DFT results

compound & symmetry & system & method & remark & result & experiment \\
\hline
Na3Sb (sodium antimonide) & Pmm2 & - & r²SCAN & - & mean atomic volume 28.3 Å^3/atom & Na3Sb (P63/mmc): volume = 29.48 Å³/atom (diffraction) \\
CoNiGeSi & Pm & uniaxial strain ε = -1.6% along [100] & RPBE & - & mean atomic volume 13.1 Å^3/atom & - \\
WCr2B3 & Amm2 & (001) plane strained biaxially by -2% & GGA-PBEsol & - & longest B–X distance (X = first-shell neighbor) 1.812 angstrom; out-of-plane strain ε_⊥ for the (001) orientation 1.483 % & - \\
B4N3As & P-6m2 & same cell size and shape as B4N3P & MACE-MPA-0+D3(BJ) (machine-learned potential) & - & lowest zone-center optical phonon frequency (negative if imaginary) -908.7 cm⁻¹ & - \\
NiCu2 & I4/mmm & (001) plane strained biaxially by +1.6%, remaining dimensions unchanged & GGA-PBE & doubtful & DOS near E_F (about ±0.2 eV) 0.696 states/eV per atom & - \\
Ag6AlSn & Pmm2 & - & MACE-MPA-0 (machine-learned potential) & - & lowest zone-center optical phonon frequency (negative if imaginary) 53.66 cm⁻¹ & - \\
TiPt2PdSi4 & Pm & - & AM05 & doubtful: it includes the strain energy of another functional's geometry & formation energy -0.64 eV/atom & - \\
Mo3RuCN3 & P3m1 & - & GGA-PBE & - & theoretical energy gap 0.00 eV & - \\
LiMg2Mn3O8 & R3m & P = 10 GPa & GGA-PBEsol & - & mean atomic volume 9.3 Å^3/atom & - \\
LiNbN2 & R-3m & - & PBE0@PBE & - & theoretical energy gap 2.61 eV & - \\
Ga4Al3P7 & R3m & (0001) plane strained biaxially by -1% & GGA-PBE & - & lattice constant a 3.854 angstrom; cell length c 67.06 angstrom; ρ 3.330 g cm⁻³; mean NN distance 2.368 angstrom; minimum distance from Ga to its nearest neighbors 2.368 angstrom; longest Ga–X distance (X = first-shell neighbor) 2.388 angstrom & - \\
CsMn2P2 & I4/mmm & (001) plane strained biaxially by -1.6% & MACE-MPA-0 (machine-learned potential) & - & E(ε) − E(0) 4.099 meV per atom; avg. in-plane stress (+ = tension) -1.934 GPa & - \\
ZrTa2NbN4 & Cmmm & - & WC & doubtful: it includes the strain energy of another functional's geometry & formation energy -1.51 eV/atom & - \\
ZnSiN2 & P3m1 & - & MACE-MPA-0 (machine-learned potential) & - & Hill shear modulus 87.13 GPa; Young's modulus E in the Hill approximation 222.3 GPa; C11 289.1 GPa; C12 105.1 GPa; C13 76.15 GPa; C33 401.6 GPa & - \\
β-silver bismuth selenide & - & - & GGA-PBE & - & mean atomic volume 25.3 Å^3/atom & volume = 24.77 Å³/atom (diffraction) \\
PbCdSe2 & P4/mmm & - & rVV10 & - & lowest zone-center optical phonon frequency (negative if imaginary) 23.70 cm⁻¹ & - \\